DFT results

ordered CuI₀.₂₅Cl₀.₇₅ in No. 215, -2% biaxial strain in the (111) plane by DFT (r2SCAN) (remark: without LO-TO splitting) → highest Γ-point phonon frequency 232 cm-1
ordered In₀.₈Al₀.₂Sb in No. 82 by SevenNet-0 (machine-learned potential) (remark: without LO-TO splitting) → highest Γ-point phonon frequency 265 cm-1
ordered Cd₀.₅Hg₀.₅BrI in No. 115 by PBE+D3(BJ) (remark: without LO-TO splitting) → highest Γ-point phonon frequency 168 cm-1
In₄Ga₂N₃As₃ in No. 8 by PET-OMAD-S (machine-learned potential) (remark: without LO-TO splitting) → highest Γ-point phonon frequency 477 cm-1
NaCl-type LaTe by SevenNet-l3i5 (machine-learned potential) (remark: without LO-TO splitting) → highest Γ-point phonon frequency 117 cm-1
cinnabar-type HgTe by DFT-PBEsol (remark: without LO-TO splitting) → highest Γ-point phonon frequency 165 cm-1; vs experimental value: HgTe (zinc blende, F-43m): highest zone-centre phonon 116 cm⁻¹ (film, 1.5 K, resonant Raman scattering)
AgZn in No. 123 by DFT (LDA) (remark: without LO-TO splitting) → highest Γ-point phonon frequency 170 cm-1
ordered Ta₀.₇₅Nb₀.₂₅ in No. 225 by DFT (r2SCAN) (remark: without LO-TO splitting) → highest Γ-point phonon frequency 188 cm-1
ordered Si₀.₅Ge₀.₅ in No. 11, -2.4% biaxial strain in the (001) plane by Tersoff (force field) (remark: without LO-TO splitting) → highest Γ-point phonon frequency 539 cm-1; vs experimental value: Si0.5Ge0.5 (diamond-type random alloy, Fd-3m): highest zone-centre phonon 490 cm⁻¹ (film, 300 K, Raman scattering)
VZn₂Al in No. 123, -3% biaxial strain in the (100) plane, other dimensions held by PET-MAD-S 1.6 (machine-learned potential) (remark: without LO-TO splitting) → highest Γ-point phonon frequency 384 cm-1
PbCd₂SSe₂ in No. 164, +1.2% biaxial strain in the (0001) plane by DFT-PBE (remark: without LO-TO splitting) → highest Γ-point phonon frequency 195 cm-1
La₂O₃ in No. 164 by DFT (LDA) (remark: without LO-TO splitting) → highest Γ-point phonon frequency 448 cm-1; vs experimental value: highest zone-centre phonon 408 cm⁻¹ (single crystal, Raman spectroscopy)
L10 NiFe in No. 123 by DFT-PBEsol (remark: without LO-TO splitting) → highest Γ-point phonon frequency 299 cm-1
NaLiNb2S6 in R32 by MACE-MPA-0 (machine-learned potential) (remark: without LO-TO splitting) → highest Γ-point phonon frequency 394 cm-1
CdI2-type SnSe₂, +2% uniaxial strain along [1-100], other dimensions held by rev-vdW-DF2 (remark: without LO-TO splitting) → highest Γ-point phonon frequency 224 cm-1
WMoS4 in P-6m2, +1% uniaxial strain along [1-100] by PBE+D3(BJ) (remark: without LO-TO splitting) → highest Γ-point phonon frequency 465 cm-1
SnGeO4 in Cmmm, +1% biaxial strain in the (001) plane by PET-OMat-S (machine-learned potential) (remark: without LO-TO splitting) → highest Γ-point phonon frequency 720 cm-1
Fe3CoPdCu in Amm2 by EAM (force field) (remark: without LO-TO splitting) → highest Γ-point phonon frequency 262 cm-1
ZrGeO₄ in No. 47 by rigid-ion Morse (force field) (remark: without LO-TO splitting) → highest Γ-point phonon frequency 1043 cm-1; vs experimental value: ZrGeO4 (I41/a): highest zone-centre phonon 802 cm⁻¹ (powder, Raman spectroscopy)
GaSe, sheet, +1.5% uniaxial strain along a shortest lattice vector, other dimensions held by PET-OMAD-S (machine-learned potential) (remark: without LO-TO splitting) → highest Γ-point phonon frequency 295 cm-1
Pb2BeS2Se in P3m1 by DFT-PBEsol (remark: without LO-TO splitting) → highest Γ-point phonon frequency 371 cm-1
NbS₂, 2D slab by DFT-PBE (remark: without LO-TO splitting) → highest Γ-point phonon frequency 376 cm-1
zinc-blende CdS in No. 216 by DFT-PBE (remark: without LO-TO splitting) → highest Γ-point phonon frequency 218 cm-1; vs experimental value: CdS (F-43m): highest zone-centre phonon 246 cm⁻¹ (film, 4.1 nm, 100 K, in situ resonant Raman)
L12 Pt3Mn in Pm-3m by DFT-PBE (remark: without LO-TO splitting) → highest Γ-point phonon frequency 198 cm-1